At the r2SCAN level, a neutral Mg vacancy (Vac(Mg)) (site 1 of 2) in Mg2ScVO6 in R3 (40-atom cell) shows a mean outward displacement of first-shell atoms from the defect site of 0.130 Å and a max. displacement of host atoms of 0.239 Å. According to HSE06, the Mg2ZnS2Se (110) surface in Cmc2_1 (12.0 Å film) has a calculated bandgap of 4.0 eV. According to HSE06, the L10 VRh (101) surface (10.8 Å film) (remark: doubtful: it includes the strain energy of another functional's geometry) has a surface energy γ of 2.3 J/m². According to HSE03, the Ag2PbBr4 (110) surface in C2/m (4.2 Å film) has a conduction band minimum below the vacuum level of 4.5 eV. At the MACE-MPA-0 (machine-learned potential) level, Ga2Al3BSb4As2 in Cm shows a ΔEf of -0.1 eV atom⁻¹. According to r2SCAN, the (101) surface of Cu2ZnI4 in I-42m (21.3 Å film) has a calculated lowest direct band-gap energy E_dir of 2.316 eV. Experiment gives Cu2ZnI4 (I-42m) a band gap of 3.1 eV (film, optical absorption). At the HSE06 level, the AgBiOSe (101) surface in P4/nmm (11.0 Å film) shows a calculated lowest direct band-gap energy E_dir of 1.002 eV. At the HSE06 level, the Ag2CuAl2 (010) surface in Imm2 (7.5 Å film) shows a N(E) within ~0.2 eV of EF of 0.343 states/eV per atom. According to AM05, the WNi3Zn2 (110) surface in P4/mmm (11.3 Å film) has a N(E) within ~0.2 eV of EF of 0.597 states/eV per atom. At the r2SCAN+rVV10 level, the (110) surface of Co2ZnGe in P4/mmm (8.0 Å film) shows an electron work function of 4.9 eV. At the r2SCAN level, neutral interstitial Ca (Ca(i)) in Ca3Mg4La in P4/mmm (32-atom cell) shows a N(E) within ~0.4 eV of EF of 0.795 states/eV per atom. At the PET-OMat-S (machine-learned potential) level, rock salt vanadium nitride in Fm-3m shows a volume of 9 Å³ per atom. Measurements on VN (Fm-3m) find a volume of 8.82 Å³/atom (293 K, diffraction). At the rVV10 level, Ca2PbI6 in P-31m shows a lowest zone-center optical phonon frequency (negative if imaginary) of 24.17 1/cm. At the PBEsol+DMFT level, Nb2Co3Zn2 in R-3m shows a maximum long-time d-shell magnetic moment in the paramagnetic phase of 0.579 μB, a maximum equal-time d-shell moment of 1.743 μB and a quasi-particle mass in units of the bare band mass of 1.697. At the HSE06 level, Cs4K3RbCd8Sb4As4 in P1 shows a crystallographic density Dx of 5.021 g/cm^3, a mean nearest-neighbour (NN) spacing of 3.095 Å, a lattice constant a of 9.523 Å, a lattice constant b of 9.524 Å, a c of 10.02 Å and an average distance between Rb and its 8 nearest neighbours of 3.697 Å. At the r2SCAN level, Sn3BiTe4 in R-3m shows a lattice constant a of 4.620 Å and a c of 42.20 Å.